DFT results

1. Sr4Al3Ga3 [Amm2]: r²SCAN V/N 29.1 Å³ per atom
2. Pt<sub>2</sub>PbSrF<sub>12</sub> [#166]: GGA-PBEsol V/N 13.4 Å³ per atom
3. Sn<sub>3</sub>SiO<sub>8</sub> [#21]: GGA-PBEsol V/N 12.3 Å³ per atom
4. ZrSi2-type hafnium digermanide: PET-OMat-S (machine-learned potential) V/N 18.1 Å³ per atom [experimental value: volume 18.03 Å³/atom (diffraction)]
5. Ga<sub>4</sub>Se<sub>3</sub>S<sub>2</sub> [#12]: r²SCAN V/N 20.3 Å³ per atom
6. Ni<sub>2</sub>SrGe<sub>2</sub> [#139]: r2SCAN+rVV10 V/N 17.5 Å³ per atom
7. Bi<sub>2</sub>PdCa<sub>6</sub> [#189]: PET-OMat-S (machine-learned potential) V/N 31.7 Å³ per atom
8. ZnNiLa [#189]: GGA-PBEsol V/N 19.0 Å³ per atom